When Ti3Co3Ge2Si (P-6) (at 8 GPa) is calculated with LDA (VWN), the average DOS within approximately ±0.2 eV of the Fermi level is 0.747 states/eV per atom.
We ran rev-vdW-DF2 on HfSi3C2Ge2 (P3m1) and found that its formation energy from the elements is 0.1 eV/atom.
When unstrained Nd2NiO4 (K2MgF4 type, I4/mmm) is measured, a = 3.81, c = 12.31 Å. We ran PBEsol on neodymium nickel oxide (Nd2NiO4) (I4/mmm) (-1% (110) biaxial strain) and found that its cell length a is 3.821 Å, its c is 11.74 Å, its ρ is 7.965 g/cm3, its nearest-neighbor distance averaged over all atoms is 2.118 Å, its shortest bond length from Ni to its first coordination sphere is 1.911 Å and its maximum distance from Ni to its first-shell neighbors is 1.911 Å.
When strontium lead tin oxide (Sr2PbSnO6) (I4/m) is calculated with AM05, the V/N is 14 Å³/atom.
We ran PBE on mercury cadmium sulfide (HgCdS2) (Cm) and found that its ρ is 5.916 g/cm3, its nearest-neighbor distance averaged over all atoms is 2.574 Å, its cell length a is 15.57 Å, its unit-cell edge length b is 4.221 Å, its c is 10.02 Å and its conventional-cell β is 105.3 degrees.
In experiments on unstrained InGaZnO4 (R-3m), the band gap is 3.27 eV (powder, optical gap). When indium gallium zinc oxide (InGaZnO4) (R3m) (+2% (0001) biaxial strain) is calculated with HSEsol, the theoretical minimum vertical band gap is 2.850 eV.
We ran MACE-MPA-0 (machine-learned potential) on CdHgSTe (R3m) (at 1 gigapascals) (remark: without LO-TO splitting) and found that its highest phonon wavenumber at q = 0 (without LO–TO splitting) is 229 cm^-1.
When B2 RhAl (Pm-3m) (at 5 GPa) is calculated with r2SCAN, the V/N is 13 Å³/atom.